Calculated properties

compound	space group	case	theory	result	measured
alpha-CuGaO2	-	-	PBEsol	volume 10.9 Å³ per atom	volume 11.32 Å³/atom (diffraction)
hexagonal Na3Sb	P63/mmc, no. 194	-	PBE+D3(BJ)	mean electron effective mass 0.07 electron masses	-
AlIrAgCu	P3m1, no. 156	-	r2SCAN	bulk modulus 162 GPa	-
TiSiC2	P-4m2, no. 115	-	GW (G0W0 from PBE)	computed smallest direct gap 1.184 eV	-
CaCd2P2	P-3m1	on the lattice of CaZn2P2	LDA	hole mass (harmonic mean over directions) 0.197 m_e	-
NiCu2Pt	F-43m, no. 216	-	EAM (force field)	volume 11.8 Å³ per atom	-
cubic HgF2	-	-	PET-MAD-S 1.6 (machine-learned potential)	volume 14.2 Å³ per atom	volume 14.17 Å³/atom (diffraction)
rock-salt RbI	Fm-3m, no. 225	-	PBEsol	volume 48.5 Å³ per atom	volume 49.47 Å³/atom (diffraction)
VWCN	P3m1, no. 156	-	PBEsol	lowest optical phonon at the zone centre (negative if imaginary) 249.5 cm⁻¹	-
Al3P2Sb	I-4m2, no. 119	+1.6% biaxial strain in the (001) plane, other dimensions held	PBEsol	mean electron effective mass 0.34 electron masses	-
rock-salt HfC	Fm-3m	+4.5% shear strain between [001] and [110]	r2SCAN	lowest optical phonon at the zone centre (negative if imaginary) 403.7 cm⁻¹	-
L10 AuCu	-	at 12 GPa	PBE	density of states within about 0.2 eV of the Fermi level 0.302 states/eV per atom; mean Fermi velocity 10.94 10⁵ m/s	-